First-principles data

Compound & Space group & Case & expt. & Functional & Remark & Result \\
\hline
Pd2Au & C2/c & (001) surface, 4.6 Å film & - & EAM (force field) & - & γ$_{surf}$ 1.28 J/m2 \\
monoclinic Li$_5$CaZn$_5$Sn & Cm, #8 & - & - & AM05 & doubtful: the cell and its end members may not have kept one structure & E$_{mix}$ (ref. Ca$_6$Zn$_5$Sn and Li$_6$Zn$_5$Sn, both Immm) 46.88 meV per atom \\
orthorhombic titanium monosilicide & Cmcm, #63 & - & - & HISS & - & density of electronic states g(E) within roughly 0.4 eV on either side of the Fermi level 0.312 states/eV per atom \\
rhombohedral ZIS & R3m, #160 & two-dimensional (2D) nanosheet, 2-layer-thick film & - & rev-vdW-DF2 & doubtful & work function φ 4.04 eV \\
CaSnO3 & R-3 & Ga substituting for Sn, 25% Ga & undoped CaSnO3 (R-3): band gap = 4.4 eV (powder, optical absorption) & PBE0 & - & calculated widest DOS gap near the Fermi level E$_F$ 4.552 eV; total spin magnetic moment of the cell 1 μB; highest spin magnetic moment among all atomic sites 0.189 μB \\
orthorhombic AgAl$_3$ (010) surface & Pmmn, #59 & 6.0 Å slab & - & DFT-r2SCAN & - & γ$_{surf}$ 1.11 J/m2 \\
monoclinic RhSnTe (110) surface & P2$_1$/c, #14 & 8.8 Å slab & - & DFT-r2SCAN & doubtful: the gap is so narrow that the bands may be crossed or inverted & calculated VBM–CBM gap 0.08 eV \\
ThRuSi3 & I4mm & (100) surface, 6.3 Å film & - & DFT-r2SCAN & - & work function φ 4.01 eV \\
NbVO5 & P21/m & - & - & r2SCAN+rVV10 & doubtful: it includes the strain energy of another functional's geometry & E$_{mix}$ (ref. V$_2$O$_5$ and Nb$_2$O$_5$, both P21/m) 36.37 meV per atom \\
monoclinic CaV$_2$O$_5$ & P2$_1$/m, #11 & Ca-site Lu (Lu$_\text{Ca}$), 1-in-4 replacement & - & DFT-HSE06 & doubtful: the run may have ended in a false, metastable or unconverged electronic or spin state & calculated widest DOS gap near the Fermi level E$_F$ 2.200 eV; calculated ε(lowest unoccupied) − ε(highest occupied) 0.000 eV; total spin magnetic moment of the cell 0.000 μB; highest spin magnetic moment among all atomic sites 1.246 μB \\
InGa3Se4 & Pmm2 & neutral Se vacancy (site 1 of 4), 32-atom cell & - & rVV10 & - & mean radial displacement of the defect's first coordination shell (positive outward) 0.091 Å; maximum change in position of a host atom 0.550 Å \\
monoclinic K$_2$NaInAs$_2$ & C2/c, #15 & As-site P (PAs), 1-in-8 replacement & - & DFT (LDA) & doubtful: it includes the strain energy of another functional's geometry & substitution energy E$_{sub}$ 0.21 eV \\